Computed values

crystal, space group, system, theory, remark, result, experimental value
cubic CInY₃, #221, under biaxial strain of +1.2% in the (110) plane, PET-OMat-S (machine-learned potential), -, "energy relative to the unstrained cell 3.744 meV/atom; mean in-plane stress, positive in tension 2.070 GPa", -
orthorhombic Ag₃Au₃Sn₂, #38, under biaxial strain of -2.4% in the (001) plane, LDA, -, "mean in-plane stress, positive in tension -2.382 GPa", -
monoclinic HfS₄Ti, #11, -, r2SCAN, -, energy of formation -1.6 eV per atom, -
trigonal Al₂GaN₃, #156, under biaxial strain of -0.75% in the (101̄0) plane, GW (G0W0 from PBE), -, calculated smallest direct gap 4.492 eV, "Al2GaN3 (alloy, P63mc): band gap 4.87 eV (film, optical transmittance and reflectance)"
orthorhombic CSi₁₅, #38, -, GFN1-xTB (tight binding), -, lowest optical phonon at the zone centre (negative if imaginary) 68.63 cm⁻¹, -
monoclinic AlAsIn₂N₂, #6, -, MACE-MPA-0 (machine-learned potential), -, volume 17 Å³ per atom, -
trigonal C₂Ge₂Si₃Zr, #156, -, PET-OMat-S (machine-learned potential), -, shear modulus (Hill average) 42.04 GPa; Young's modulus (Hill average) 110.6 GPa; elastic constant C11 149.9 GPa; elastic constant C12 72.34 GPa; elastic constant C13 66.23 GPa; elastic constant C33 192.8 GPa, -
trigonal MoN₂W, #156, -, PBE, -, lattice constant a 2.861 Å; lattice constant c 11.52 Å; density 12.52 g/cm³; mean distance to the nearest neighbour 2.165 Å; shortest distance from N to its first shell of neighbours 2.138 Å; longest distance from N to its first shell of neighbours 2.257 Å, -
orthorhombic KLaO₆Ti₂, #25, -2.4% [001] uniaxial strain, PBE, -, longest distance from Ti to its first shell of neighbours 2.029 Å; mean transverse strain 0.476 %, -
rhombohedral MnPd, #166, -, PBEsol, not the ground state; doubtful, mean Fermi velocity 4.745 10⁵ m/s, -
trigonal Ga₈SSe₇, #156, under 0.5 GPa pressure, PBE0@PBE, -, calculated smallest direct gap 2.144 eV, -
orthorhombic Mg₂ScV, #47, spin-restricted, PBE, -, volume 20 Å³ per atom, -
rhombohedral MnRu₃, #166, -, PBE, not the ground state, density of states within about 0.2 eV of the Fermi level 1.774 states/eV per atom; mean Fermi velocity 2.825 10⁵ m/s; spin polarisation near the Fermi level 16.63 %; largest spin moment on one atom 3.009 μB, -
monoclinic LaO₈ScTa₂, #8, "(001) in-plane biaxial strain of +2%, no out-of-plane cell relaxation", PBEsol, -, "energy relative to the unstrained cell 8.354 meV/atom; mean in-plane stress, positive in tension 5.126 GPa", -
cubic aurous sulfide (Au₂S), #224, under 3 GPa pressure, SevenNet-0+D3(BJ) (machine-learned potential), -, volume 23 Å³ per atom, Au2S (Pn-3m) at ambient pressure: volume 21.09 Å³/atom (diffraction)
rhombohedral In₂Li₃, #166, -, r2SCAN, -, volume 19 Å³ per atom, volume 19.18 Å³/atom (diffraction)
trigonal C₄Ge₄NbSi₇, #156, -, LAK, doubtful: it includes the strain energy of another functional's geometry, energy of formation 0.3 eV per atom, -
hexagonal O₆SeW, #191, -, LDA, -, energy of formation -1.4 eV per atom, -
monoclinic Ge₃HfO₈, #12, -, r2SCAN, -, density 7.190 g/cm³; mean distance to the nearest neighbour 1.908 Å; lattice constant a 8.971 Å; lattice constant b 5.970 Å; lattice constant c 4.523 Å; β of the conventional cell 91.06 °, -
orthorhombic neodymium oxide bromide (NdOBr), #67, +1.5% [100] uniaxial strain, MACE-MPA-0 (machine-learned potential), -, volume 21 Å³ per atom, unstrained NdOBr (P4/nmm): volume 20.49 Å³/atom (diffraction)
orthorhombic lanthanum orthotantalate (LaTaO₄), #65, -, MACE-MPA-0 (machine-learned potential), -, volume 15 Å³ per atom, LaTaO4 (Cmc21): volume 13.63 Å³/atom (diffraction)
perovskite potassium magnesium trifluoride, -, under biaxial strain of +1% in the (001) plane, PBEsol, -, volume 13 Å³ per atom, unstrained KMgF3 (Pm-3m): volume 12.67 Å³/atom (diffraction)
trigonal AlCMoTi, #164, -, r2SCAN, -, volume 13 Å³ per atom, -
wurtzite gallium(III) arsenide, #186, -, HSE06, -, calculated band gap 1.4 eV, "GaAs (sphalerite, F-43m): band gap 1.43 eV (at Γ)"